| formula | symmetry | case | measured | theory | remark | result |
|---|---|---|---|---|---|---|
| TiSi4C5 | #160 | 4 GPa | - | GFN1-xTB (tight binding) | - | volume 11.0 Å³/atom |
| Ni2InSb | Pmma | - | - | MACE-MPA-0 (machine-learned potential) | - | volume 17.6 Å³/atom |
| InAlSb2 | #115 | - | - | MACE-MPA-0 (machine-learned potential) | without LO-TO splitting | highest zone-center phonon 280 cm-1 |
| Ti2WAl5 | Pmm2 | -2% biaxial strain in the (001) plane | - | EAM (force field) | - | volume 16.9 Å³/atom |
| Ba2LaCu3O7 | Pmmm | +3% biaxial strain in the (001) plane, other dimensions held | - | PBE | - | energy relative to the unstrained cell 20.89 meV/atom; mean in-plane stress, positive in tension 7.416 GPa |
| tetrataenite (NiFe) | - | -0.5% biaxial strain parallel to (001) | unstrained Fe0.5Ni0.5 (alloy, Fm-3m): ordered moment 2.6 μB (for Fe, neutron diffraction and magnetometry) | WC | - | density of states within about 0.2 eV of the Fermi level 0.645 states/eV per atom; mean Fermi velocity 4.463 10⁵ m/s; spin polarisation near the Fermi level -37.71 %; largest spin moment on one atom 2.602 μB |
| wurtzite AlSb | #186 | - | AlSb (F-43m): volume 28.86 Å³/atom (diffraction) | WC | - | volume 29.1 Å³/atom |
| LaLuAl2O6 | #155 | +2% strain along the [0001] axis, no transverse cell relaxation | - | HSE06@PBE | - | theoretical band gap 7.16 eV |
| Ni2NH | P-4m2 | at 16 GPa | - | PBEsol | - | mean Fermi velocity 1.858 10⁵ m/s |
| Co7GeSi | #156 | 9 GPa | - | WC | - | magnetic moment 0.93 μB/atom |
| Sb3InO4Se2 | #38 | - | - | MACE-MPA-0 (machine-learned potential) | - | formation energy -1.03 eV/atom |
| Hf3TiS8 | #115 | - | - | vdW-DF-cx | - | electron effective mass 0.18 m_e |